DFT results

crystal & space group & case & expt. & functional & remark & high-frequency dielectric constant \\
\hline
cubic SrTiO3 & Pm-3m & - & electronic permittivity 5.1 (cubic perovskite, single crystal, ellipsometry) & r2SCAN & - & 5.63 \\
rock-salt BrRb & No. 225 & structure relaxed with r2SCAN+rVV10 & electronic permittivity 2.33 (rock-salt, square of optical refractive index) & PBEsol & on the structure from r²SCAN+rVV10 & 2.59 \\
KTA (AsKO$_5$Ti) & - & crystal structure from r2SCAN with D4 dispersion & - & r2SCAN & - & 3.52 \\
chalcopyrite As$_2$SiZn & No. 122 & - & electronic permittivity 10.475 (along c) & BLYP & - & 14.4 \\
hardystonite (Ca$_2$O$_7$Si$_2$Zn) & - & - & - & B3LYP & - & 2.74 \\
AgInTe2 & I-42d & on the r2SCAN+rVV10 structure & electronic permittivity 6.48 (300 K, E perpendicular to [111]) & r²SCAN+rVV10 with independent particles and r²SCAN+rVV10's gap & - & 10.2 \\
rock-salt AgCl & - & - & electronic permittivity 4 (NaCl type, infrared reflectivity oscillator fit) & PBEsol & - & 5.52 \\
trirutile CoO$_6$Ta$_2$ & - & - & - & HSEsol & - & 4.85 \\
IIn & No. 63 & structure relaxed with r2SCAN+rVV10 & electronic permittivity 7.7 & HSE06 & on the structure from r²SCAN+rVV10 & 8.72 \\
spinel CdCr2S4 & Fd-3m & - & electronic permittivity 7.84 (spinel, 300 K) & PBE0 & - & 7.18 \\
BiITe & No. 156 & structure relaxed with r2SCAN+rVV10 & electronic permittivity 19 (in the basal plane) & r²SCAN+rVV10 with independent particles and G0W0's gap & - & 10.8 \\
Se$_3$Zr & No. 11 & - & - & HSE06 & - & 7.47 \\
kyawthuite (BiO$_4$Sb) & - & - & - & PBE0 & - & 4.58 \\
AlO$_3$Pr & No. 167 & - & - & PBE & - & 4.62 \\
B$_2$Bi$_2$O$_7$Zn & No. 32 & - & - & PBE+D3 & - & 4.64 \\
NaCl-type BaO & - & - & electronic permittivity 3.8 (rock-salt) & HSE06+D3 & - & 3.71 \\
2H-MoSe$_2$ & - & - & electronic permittivity 17.1 (2H, in the basal plane, infrared reflectivity) & HSE06 & - & 10.6 \\
C & No. 227 & - & electronic permittivity 5.5 (diamond, table mostly at 300 K) & HSE06+D3 & - & 5.56 \\
rock-salt SrS & Fm-3m & - & electronic permittivity 4.4 (rock-salt) & BLYP & - & 4.43 \\
Sr(N3)2 & Fddd & - & - & HSEsol & - & 2.85 \\
zinc-blende InP & F-43m & - & electronic permittivity 9.6 (300 K) & RPBE & - & 11.8 \\
wurtzite ZnS & P63mc & - & ZnS (phase not stated): electronic permittivity 5.2 & B3LYP & - & 5.15 \\
cassiterite (O$_2$Sn) & - & with r2SCAN cell and atomic positions & electronic permittivity 4 (rutile) & r²SCAN with spin-orbit coupling, by independent particles and with the shift to HSE06's gap & - & 3.75 \\
GdAlO3 perovskite & Pnma & - & - & HSE06+D3 & - & 3.93 \\